First-principles data

GGA-PBE gives Pt3Cu (space group Pmmm, No. 47) a d_max from Cu to its first coordination shell of 2.766 angstrom.
PET-OMat-S (machine-learned potential) gives ordered Na2Se0.25S0.75 (space group Pm-3m, No. 221) a Hill shear modulus of 14.24 GPa, an E_Hill of 35.29 GPa, a single-crystal elastic constant C11 of 42.37 GPa, a single-crystal elastic constant C12 of 12.60 GPa, a single-crystal elastic constant C44 of 13.83 GPa and an isotropic Poisson ratio (VRH) of 0.239.
GFN1-xTB (tight binding) predicts that an isolated sheet of WNbS3Se has a mean density of states in a window of roughly ±0.2 eV centred on E_F of 0.748 states/eV per atom.
PBE0@PBE gives W2Mo2S3Te5 (space group Pm, No. 6) (-1.2% biaxial strain parallel to (001)) a calculated direct gap E_g,dir of 1.584 eV.
r²SCAN gives In4PAs2Sb (space group Amm2, No. 38) (uniaxial [010] strain of +1.6%) a total energy per atom referenced to zero strain of 1.714 meV/atom and a uniaxial normal stress (compression negative) of 1.159 GPa.
PBE+U predicts that K3RbCr2O8 (space group P-3m1, No. 164) (remark: doubtful) has a conduction-band effective mass of 4.16 mₑ.
PET-OMAD-S (machine-learned potential) predicts that La2Ag3Cu3Al4 (space group Amm2, No. 38) has a lowest q = 0 optical phonon frequency ν_opt (minus sign if imaginary) of 64.35 cm-1.
GFN1-xTB (tight binding) gives ZnGa6SiN8 (space group Pm, No. 6) a lowest q = 0 optical phonon frequency ν_opt (minus sign if imaginary) of 63.05 cm-1.
GGA-PBE predicts that Pb2ZrSnO6 (space group Pmm2, No. 25) has an E_f of -1.94 eV atom⁻¹.
LAK predicts that CoFe (space group Cmmm, No. 65) has a net magnetic moment μ of 2.34 Bohr magnetons per atom. Experiment gives CoFe (Pm-3m) a saturation moment per atom of 2.42 μB (ordered alloy).
r²SCAN predicts that Mg4Se3Te (space group P3m1) has a V/N of 27.9 Å³/atom.
DFT-LDA predicts that LaThW2B8 (space group Amm2) (-0.75% biaxial strain in the (001) plane) has a mean density of states in a window of roughly ±0.4 eV centred on E_F of 0.242 states/eV per atom.
PBE+D3(BJ) predicts that Bi2Pd (space group I4/mmm, No. 139) (+2.4% equibiaxial strain in (001), other strain components zero) has a mean density of states in a window of roughly ±0.2 eV centred on E_F of 0.407 states/eV per atom, a mean Fermi speed of 8.536 10⁵ m/s, a total energy per atom referenced to zero strain of 13.81 meV/atom and a direction-averaged in-plane stress σ_ip (positive for tension) of 3.641 GPa.
SevenNet-0 (machine-learned potential) gives Fe2RhNi5 (space group Pmmm, No. 47) a lowest q = 0 optical phonon frequency ν_opt (minus sign if imaginary) of 115.7 cm-1.
GGA-PBEsol gives LaRu3Si2 (space group P6/mmm, No. 191) (+4.5% biaxial strain parallel to (0001)) (remark: doubtful) a length of lattice vector c of 3.319 angstrom, a mean NN distance of 2.528 angstrom, a shortest Ru–neighbor distance in the first coordination shell of 2.370 angstrom, a d_max from Ru to its first coordination shell of 2.370 angstrom and a strain perpendicular to the (0001) plane of -7.648 %. Measurements on unstrained LaRu3Si2 (P6/mmm) find a = 5.676, c = 3.558 Å (powder XRD at room temperature).
PET-OMat-S (machine-learned potential) predicts that ScInZr2N4 (space group Cmmm, No. 65) (remark: without LO-TO splitting) has an ω_max(Γ) of 516 cm-1.
GGA-PBEsol predicts that NaCl has a V/N of 22.0 Å³/atom. In experiments on it, the volume is 22.19 Å³/atom (diffraction).
GGA-PBEsol predicts that Fe (space group I4/mmm) has a mean density of states in a window of roughly ±0.4 eV centred on E_F of 1.321 states/eV per atom and a largest local magnetic moment (spin contribution) of 1.300 μB. As measured, Fe (fcc, Fm-3m) has an ordered moment of 0.7 μB (for Fe, metastable fcc phase).
HSEsol predicts that an isolated sheet of TiF3 (both in-plane lattice constants changed by +1%) has a largest local magnetic moment (spin contribution) of 0.931 μB.
MACE-MPA-0 (machine-learned potential) gives ZnHfTa2O8 (space group P2, No. 3) a compression modulus of 160 GPa.
GGA-PBE predicts that Pb2SnHf3O9 (space group P-3m1, No. 164) has a conduction-band effective mass of 0.28 mₑ.
GGA-PBE predicts that WGePbO6 (space group P2, No. 3) (constrained to the ZrGePbO6 lattice) has a conduction-band effective mass of 1.39 mₑ.
GGA-PBEsol predicts that PdCoOS (space group R3m, No. 160) has a cell length a of 3.016 angstrom, a length of lattice vector c of 19.07 angstrom, a calculated density of 7.076 g/cm³, a mean NN distance of 2.016 angstrom, a shortest O–neighbor distance in the first coordination shell of 1.979 angstrom and a d_max from O to its first coordination shell of 2.003 angstrom.
r²SCAN predicts that TiWN (space group Cm, No. 8) has a V/N of 12.1 Å³/atom.